{"formula": "InAl3P4", "sg": "P3m1", "case": "+3% biaxial strain in the (11-20) plane", "xc": "DFT (PBE)", "atomic volume [A^3/atom]": 23.1}
{"formula": "GeSi₄", "sg": "R3m, rhombohedral", "case": "(10-10) in-plane biaxial strain of -1%", "xc": "Tersoff (force field)", "atomic volume [A^3/atom]": 20.2}
{"formula": "NbLaBa₂O₆", "sg": "Fm-3m, cubic", "xc": "BLYP", "atomic volume [A^3/atom]": 17.3, "experimental value": "NbLaBa2O6 (C2/m): volume = 15.61 Å³/atom (300 K, diffraction)"}
{"formula": "SnAlTe₂", "sg": "P4/mmm, tetragonal", "xc": "r2SCAN meta-GGA", "atomic volume [A^3/atom]": 28.9}
{"formula": "ZnCoPb₂S₄", "sg": "P4/mmm, tetragonal", "xc": "PET-OMat-S (machine-learned potential)", "atomic volume [A^3/atom]": 25.6}
{"formula": "WCS", "sg": "C2/m, monoclinic", "case": "10 GPa", "xc": "r2SCAN meta-GGA", "atomic volume [A^3/atom]": 11.4}
{"formula": "moncheite (platinum ditelluride)", "case": "(10-10) in-plane biaxial strain of -1.5%", "xc": "r2SCAN meta-GGA", "atomic volume [A^3/atom]": 25.5, "experimental value": "unstrained PtTe2 (P-3m1): volume = 24.43 Å³/atom (diffraction)"}
{"formula": "MoRu", "sg": "Cmmm, orthorhombic", "xc": "PET-OMat-S (machine-learned potential)", "atomic volume [A^3/atom]": 14.9}
{"formula": "Ge₃SiO₈", "sg": "Cmmm, orthorhombic", "case": "(100) in-plane biaxial strain of +0.5%", "xc": "r2SCAN meta-GGA", "atomic volume [A^3/atom]": 9.0}
{"formula": "Ge2Si", "sg": "Imma", "xc": "Tersoff (force field)", "atomic volume [A^3/atom]": 21.7}
{"formula": "FeZnPBr", "sg": "Pm", "xc": "DFT (PBE)", "atomic volume [A^3/atom]": 18.7}
{"formula": "ZnHgSeTe", "sg": "R3m, rhombohedral", "case": "(10-10) in-plane biaxial strain of -1%", "xc": "SevenNet-l3i5 (machine-learned potential)", "atomic volume [A^3/atom]": 29.9}
{"formula": "TaBSi2", "sg": "P3m1", "xc": "DFT (PBEsol)", "atomic volume [A^3/atom]": 13.6}
{"formula": "Ir₃Hf", "sg": "Pm-3m, cubic", "xc": "r2SCAN+rVV10", "atomic volume [A^3/atom]": 15.2, "experimental value": "volume = 15.13 Å³/atom (diffraction)"}
{"formula": "AgCuS", "sg": "Cmcm", "case": "-3.6% biaxial strain in the (010) plane", "xc": "PBEsol+D3(BJ)", "remark": "doubtful: it relaxed to a cell whose proportions differ from the given one's by over 8%", "atomic volume [A^3/atom]": 15.7, "experimental value": "unstrained AgCuS (Cmcm): volume = 18.00 Å³/atom (diffraction)"}
{"formula": "HgCd₂MgS₄", "sg": "P1, triclinic", "case": "P1 ordering, 56% unlike pairs", "xc": "MACE-MPA-0 (machine-learned potential)", "atomic volume [A^3/atom]": 25.7}
{"formula": "B2 CoGa", "sg": "Pm-3m", "case": "+1.6% uniaxial strain along [111]", "xc": "DFT (PBEsol)", "atomic volume [A^3/atom]": 11.7, "experimental value": "unstrained CoGa (Pm-3m): volume = 11.92 Å³/atom (diffraction)"}
{"formula": "L12 Ni₃Mn", "sg": "Pm-3m, cubic", "xc": "MEAM (force field)", "atomic volume [A^3/atom]": 11.3, "experimental value": "volume = 11.60 Å³/atom (diffraction)"}
{"formula": "MgCaNH", "sg": "I-4m2, tetragonal", "xc": "PET-OMat-S (machine-learned potential)", "atomic volume [A^3/atom]": 13.5}
{"formula": "Gd₂SiWO₈", "sg": "I-4, tetragonal", "case": "8 GPa", "xc": "SevenNet-0+D3(BJ) (machine-learned potential)", "atomic volume [A^3/atom]": 11.5}
{"formula": "L12 Rh₃Ti", "xc": "DFT (PBEsol)", "atomic volume [A^3/atom]": 13.7, "experimental value": "volume = 13.96 Å³/atom (diffraction)"}
{"formula": "SrCo2ZrO6", "sg": "P4/mmm", "xc": "PET-MAD-S 1.6 (machine-learned potential)", "atomic volume [A^3/atom]": 10.1}
{"formula": "ZrHfN₂", "sg": "P-6m2, hexagonal", "case": "(0001) in-plane biaxial strain of -2.4%", "xc": "DFT (PBEsol)", "atomic volume [A^3/atom]": 11.2}
{"formula": "Ba2BiTaO6", "sg": "C2/m", "case": "-1.5% biaxial strain in the (100) plane", "xc": "DFT (PBEsol)", "atomic volume [A^3/atom]": 15.4}